Calculated properties

DFT (PBEsol) gives ZrCo2Al in Pm-3m, No. 221 a volume per atom of 13.6 Å³/atom. DFT (PBEsol) gives TaNb2Mo3 in Cmm2 a bulk modulus of 232 GPa. DFT (r2SCAN) gives Nb6CuAs2 in P-62m a formation enthalpy of -0.33 eV/atom. PET-MAD-S 1.6 (machine-learned potential) gives Se substituting for Pt in PtTe in R-3m, No. 166 (1 out of 14) (remark: doubtful: it includes the strain energy of another functional's geometry) a substitutional energy of 1.04 eV. As measured, BaIrIn2 (Cmcm) has a volume of 25.71 Å³/atom (diffraction). PET-MAD-S 1.6 (machine-learned potential) gives BaIrIn2 in Cmcm, No. 63 a volume per atom of 26.4 Å³/atom. DFT (r2SCAN) predicts that La substituting for Sr in BaSrZnAl in R3m, No. 160 (1 out of 7) has a lattice parameter along the a axis of 4.504 Å, a c lattice constant of 26.11 Å, a ⟨d_NN⟩ (dopant site, 6-fold coordination) of 3.186 Å and a relative change in mean atomic volume of -1.040 %. r2SCAN+rVV10 gives the CoCu2Al3(11-20) surface in P3m1, No. 156 (6.8 Å thin film) (remark: doubtful) a degree of spin polarisation around E_F of -8.38 %. DFT (r2SCAN) gives the FeCoPt2(100) surface in I4/mmm, No. 139 (7.5 Å thin film) a work function of 4.95 eV. r2SCAN+SOC predicts that the SrPtZn(100) surface in P4/nmm, No. 129 (10.8 Å thin film) has an average DOS within approximately ±0.2 eV of the Fermi level of 0.353 states/eV per atom. HSE12 gives Sn substituting for Al in Ir7Al in Fm-3m, No. 225 (1 out of 4) an average DOS within approximately ±0.4 eV of the Fermi level of 0.486 states/eV per atom. DFT (r2SCAN) gives the ordered GaAs0.5Sb0.5(100) surface in Pmn2_1, No. 31 (6.2 Å thin film) a valence band maximum below the vacuum level of 5.03 eV. r2SCAN+rVV10 gives Rb2CoNi2S4 in Fmmm, No. 69 a largest local magnetic moment (spin contribution) of 1.063 μ_B.